Computed values

Q: What does DFT (LDA) give for a trigonal NbWC(112̄0) slab [P3m1] (film thickness 4.6 Å) (remark: doubtful: it includes the strain energy of another functional's geometry)?
A: The γ_surf is 3.8 J/m^2.

Q: What does DFT-PBE give for orthorhombic K₄SnI₆ [Pbam]?
A: The hole effective mass (harmonic mean over directions) is 2.039 mₑ.

Task: estimate the PET-OMAD-S+D3(BJ) (machine-learned potential) result for PbSnI6 [R3].
Answer: mean atomic volume 37 Å3/atom

Q: What does DFT-PBE give for a 2D sheet of hafnium(IV) sulfide (HfS₂)?
A: The IP is 6.4 eV.

Q: What does rSCAN give for the point defect Vac(Li)× in orthorhombic LiC [Immm] (supercell size: 32 atoms, chemical potential limit: Li-rich) (remark: doubtful: it includes the strain energy of another functional's geometry)?
A: The formation energy E_f is 4.6 eV.

Q: What does PET-OMAD-S (machine-learned potential) give for the (100) surface of TaNbC2 [C2/m] (15.9 Å film)?
A: The γ_surf is 3.3 J/m^2.

Task: estimate the PBE+D3(BJ) result for WSSe [Cm].
Answer: mean atomic volume 19 Å3/atom

Q: What does PBE+D3(BJ) give for N substituting for O (site 2 of 4) in CdSn5O6 [Pmm2] (16.7% N)?
A: The length of lattice vector a is 3.621 Å, the unit-cell parameter b is 12.17 Å, the c lattice constant is 4.784 Å, the mean dopant–neighbour distance over the 4 closest atoms is 2.214 Å and the per-atom volume change ΔV/V_0 is 1.198 %.

Q: What does DFT-r2SCAN give for a chalcopyrite MgSnAs₂(110) slab (film thickness 10.8 Å)?
A: The mean nearest-neighbour (NN) spacing is 2.585 Å, the slab thickness between the outermost nuclei is 9.358 Å and the minimum atomic pair distance r_min is 2.491 Å.

Task: estimate the MACE-MPA-0+D3(BJ) (machine-learned potential) result for orthorhombic Sn₃SiO₈ [Immm].
Answer: B_0 201 GPa

Q: What does DFT-PBEsol give for the point defect S(Mo)× in a sheet of MoW₂S₆ (36-atom supercell) (remark: doubtful)?
A: The calculated largest gap near E_F is 0.614 eV.

Task: estimate the DFT-PBE result for the (10-10) surface of ScNbInC [P63mc] (11.3 Å film).
Answer: work function 3.4 eV

Task: estimate the PBE+D3(BJ) result for a monoclinic Al₄P₂AsSb(010) slab [Cm] (film thickness 6.1 Å) (remark: doubtful: it includes the strain energy of another functional's geometry).
Answer: γ_surf 1.0 J/m^2

Q: What does HSE06@PBE give for the (100) surface of tetragonal potassium aluminium tetrafluoride (KAlF₄) [I4̄m2] (film thickness 11.0 Å)?
A: The calculated energy gap is 8.3 eV.

Q: What does DFT-PBEsol give for an orthorhombic TiMoSi₂(100) slab [Imm2] (film thickness 4.6 Å)?
A: The work function is 4.0 eV.

Q: What does DFT-PBEsol give for a rutile rhodium(IV) oxide(001) slab (film thickness 4.7 Å)?
A: The N(E) within ~0.2 eV of E_F is 1.072 states/eV per atom.

Q: What does HSE06@PBE give for a (100)-oriented film of barium hydride chloride (BaHCl) (thickness ≈ 9 Å)?
A: The E_vac − E_CBM is 0.9 eV.

Task: estimate the WC result for a 2D sheet of Hf₄SeS₇ (remark: doubtful: it includes the strain energy of another functional's geometry).
Answer: ΔE_mix vs. isostructural 2D HfSe₂ and 2D HfS₂ -0.134 meV per atom

Q: What does DFT-PBEsol give for the (0001) surface of hcp Li [P63/mmc] (5.0 Å film)?
A: The mean nearest-neighbour (NN) spacing is 2.915 Å, the slab thickness between the outermost nuclei is 2.322 Å and the minimum atomic pair distance r_min is 2.915 Å.

Q: What does DFT-PBE give for the (11-20) surface of theta-TaN [P-6m2] (10.2 Å film)?
A: The work function is 4.5 eV.
Experiment gives TaN (phase not stated) a work function of 4.3 eV (film, approximate, gate metal).

Q: What does MACE-MPA-0 (machine-learned potential) give for the point defect In(Ge) in rhombohedral Mg₂SnGeO₆ [R3] (sublattice concentration 1/4)?
A: The substitution energy is 1.7 eV.

Task: estimate the DFT-PBEsol result for rhombohedral potassium lutetium tetrafluoride (KLuF₄) [R3̄m].
Answer: mean atomic volume 15 Å3/atom

Q: What does PET-MAD-S 1.6 (machine-learned potential) give for orthorhombic PtPdSi₂ [Pmn2₁]?
A: The mean atomic volume is 15 Å3/atom.

Task: estimate the DFT-PBE result for the point defect Cl(O) in cubic dicopper oxide (Cu₂O) [Pn3̄m] (sublattice concentration 1/8).
Answer: calculated largest gap near E_F 0.408 eV and calculated energy gap between occupied and unoccupied states 0.000 eV
As measured, undoped Cu2O (cuprite, Pn-3m) has a band gap of 2.17 eV.

Task: estimate the DFT-PBEsol result for a tetragonal Hf₂VRh(110) slab [P4/mmm] (film thickness 6.8 Å).
Answer: work function 4.3 eV

Task: estimate the DFT-r2SCAN result for monoclinic Lu₂TaNbO₈ [P2].
Answer: mean nearest-neighbour (NN) distance of tantalum for a coordination number of 6 2.023 Å and mean nearest-neighbour (NN) distance of niobium for a coordination number of 6 2.029 Å

Q: What does TPSS give for a tetragonal BiCuSeO(100) slab [P4/nmm] (film thickness 3.9 Å) (remark: doubtful: it includes the strain energy of another functional's geometry)?
A: The γ_surf is 0.4 J/m^2.

Task: estimate the PW91 result for trigonal rubidium hexafluorozirconate (Rb₂ZrF₆) [P3̄m1].
Answer: mean atomic volume 18 Å3/atom
As measured, it has a volume of 17.60 Å³/atom (diffraction).

Q: What does DFT-PBE give for L10 MnGa [P4/mmm]?
A: The N(E) within ~0.2 eV of E_F is 0.460 states/eV per atom, the average v_F is 5.247 10⁵ m/s, the DOS spin polarization near E_F is -26.00 % and the largest atomic spin magnetic moment is 2.464 Bohr magnetons.

Task: estimate the DFT-PBEsol result for an orthorhombic CoCu(001) slab [Pmmn] (film thickness 20.1 Å).
Answer: N(E) within ~0.2 eV of E_F 0.899 states/eV per atom, DOS spin polarization near E_F -65.43 % and largest atomic spin magnetic moment 1.653 Bohr magnetons

Task: estimate the DFT-PBE result for the (100) surface of D023 ZrAl3 [I4/mmm] (8.0 Å film).
Answer: N(E) within ~0.2 eV of E_F 0.551 states/eV per atom

Task: estimate the DFT-r2SCAN result for monoclinic YScAl₄N₆ [Cm].
Answer: electron effective mass m* 0.78 mₑ